DFT results

With r2SCAN, we obtain for H2HfTeO6 in R-3 an enthalpy of formation of -1.69 eV atom⁻¹.
Calculations on MoO6Te in P4/mmm with PBEsol (remark: doubtful) yield an enthalpy of formation of -1.37 eV atom⁻¹.
In the lab, SrTiO3 (perovskite, Pm-3m) shows a formation enthalpy of -1653 kJ/mol, or -3.427 eV/atom (galvanic cell measurements). Calculations on SrTiO3 (strontium titanium oxide) in P4/mbm with SevenNet-l3i5 (machine-learned potential) yield an enthalpy of formation of -3.14 eV atom⁻¹.
Calculations on KNaNiF4 (potassium sodium nickel fluoride) in Fmm2 with PBE yield an enthalpy of formation of -2.31 eV atom⁻¹.
With LDA, we obtain for TaMoTe4 (tantalum molybdenum telluride) in P-3m1 (remark: doubtful: it includes the strain energy of another functional's geometry) an enthalpy of formation of -0.30 eV atom⁻¹.
Calculations on AsHg2I in P3m1 with SevenNet-0 (machine-learned potential) yield an enthalpy of formation of -0.02 eV atom⁻¹.
Calculations on Ti3WSi4 (titanium tungsten silicide) in Pmmm with MACE-MPA-0 (machine-learned potential) yield an enthalpy of formation of -0.38 eV atom⁻¹.
Calculations on BaWO3 (barium tungsten oxide) in Pm-3m with PBEsol yield an enthalpy of formation of -2.51 eV atom⁻¹.
Calculations on Li2SbNbO6 in R-3 with LDA yield an enthalpy of formation of -2.46 eV atom⁻¹.
With PBEsol, we obtain for Ge3Pb7Sn2 in P3m1 an enthalpy of formation of 0.27 eV atom⁻¹.
With PBE+D3(BJ), we obtain for ordered Hf0.25Zr0.75S0.25Se1.75 in P3m1 an enthalpy of formation of -1.38 eV atom⁻¹.
Calculations on CHfN2Zr2 in I4/mmm with MACE-MPA-0 (machine-learned potential) yield an enthalpy of formation of -1.55 eV atom⁻¹.